[MACE-MPA-0 (machine-learned potential)] orthorhombic LaNiO3 (Imma): volume = 11.9 Å³ per atom [measured: LaNiO3 (R-3c): volume 11.30 Å³/atom (diffraction)]
[r²SCAN] monoclinic ordered MgGe0.5Sn1.5O3 (Cm): volume = 17.2 Å³ per atom
[r²SCAN] Ca4TeSF4 (Cmmm), -1.2% uniaxial strain along [010]: volume = 18.1 Å³ per atom
[r²SCAN] monoclinic ordered CdAl1.5Ga0.5Se4 (C2): volume = 26.1 Å³ per atom
[PET-MAD-S 1.6 (machine-learned potential)] orthorhombic Sn3Mg2Se2Te3 (Immm), -1.5% (001) biaxial strain: volume = 27.5 Å³ per atom
[r²SCAN] Nb3B4 (Immm), +1.6% biaxial strain in the (010) plane: volume = 10.7 Å³ per atom [measured: unstrained Nb3B4 (Immm): volume 10.97 Å³/atom (diffraction)]
[rVV10] triclinic C12H10Cl2HgN2O4 (P-1), at p = 0.5 GPa: volume = 10.8 Å³ per atom [measured: C12H10Cl2HgN2O4 (P-1) at ambient pressure: volume 11.63 Å³/atom (298 K, diffraction)]
[PET-OMat-S (machine-learned potential)] Mg3HgS4 (Pmm2): volume = 24.0 Å³ per atom
[r²SCAN] tetragonal SrNiGe3 (I4mm): volume = 19.0 Å³ per atom
[r²SCAN] tetragonal AgIn3Sb2Se2 (P-4m2): volume = 31.6 Å³ per atom
[HSE06] BaSr2MgTe4 (P2/m), P2/m order with 46% unlike pairs: volume = 36.4 Å³ per atom
[PBEsol] tetragonal TaAsSe (P4/nmm): volume = 18.0 Å³ per atom